compound & symmetry & case & theory & remark & result & experiment \\
\hline
monoclinic indium(II) selenide & - & two-dimensional crystal, 3-layer slab & HSE06@PBE & - & calculated E_gap 1.9 eV & InSe (R3m): band gap = 1.47 eV (nanostructure, 5 layers, 300 K, Photoluminescence) \\
CdZn2Te3 & Cm & neutral antisite Zn on the Cd sublattice (site 1 of 2), 36 atoms per supercell, pure elements as reference & RPBE & doubtful: it includes the strain energy of another functional's geometry & E_f -0.1 eV & - \\